Mo1 N3 Tc4 in P-6m2 by DFT-PBEsol → density 10.25 g/cm³, states at Fermi level 0.59 per eV per atom
PrCoO3 in Pnma by r²SCAN+U (remark: 4f moments left out) → magnetisation 0.00 T, lead of parallel spins over the best other order -12.2 meV per magnetic atom
B6 Zr1 in Pm-3m, without spin polarization by DFT-r2SCAN → density 3.92 g/cm³, cohesive energy 6.18 eV/atom, states at Fermi level 0.23 per eV per atom
LiEuCl3 in Pnma by DFT-r2SCAN → volume 22 Å³/atom
TlVHBr2 in C2 by r²SCAN+U+rVV10 → net moment 0.0 μB/atom
RaThBr6 in Cmme by r²SCAN+rVV10 → density 5.70 g/cm³, energy above competing phases 35 meV/atom, cohesive energy 4.26 eV/atom
CsCo2O(BO3) in P-62c by DFT-r2SCAN → volume 15 Å³/atom
Li2 Mg1 P2 Sr1 in P-3m1 by r²SCANh → theoretical least direct gap 2.68 eV, density 2.82 g/cm³
O3 Os1 in Pm-3m by DFT-r2SCAN → shear modulus 129 GPa, Young's modulus 332 GPa
B3 MgS by DFT-HSE06 → volume 23 Å³/atom; vs expt.: MgS (Fm-3m): volume 17.61 Å³/atom (diffraction)
Ba1 F1 K1 Se1 in P4/nmm by DFT-HSE06 → energy of formation -2.4 eV/atom
Ca3 Hg2 Pd2 Pr1 in P4/mmm by DFT-r2SCAN → volume 24 Å³/atom
Ag1 Fe3 O6 in R3 by r²SCAN+U → largest atomic moment 3.91 μB, magnetisation 0.33 T, lead of parallel spins over the best other order -139 meV per magnetic atom
BaHgSe2 in Pnma by r²SCAN+rVV10 → volume 31 Å³/atom; vs expt.: BaHgSe2 (Pmc21): volume 30.76 Å³/atom (153 K, diffraction)
Fe1 Mn1 Si1 in Pnma by DFT-r2SCAN → net moment 1.7 μB/atom
F6 Fe1 Lu1 in R-3 by DFT-HSE06 → band gap by HSE06 5.58 eV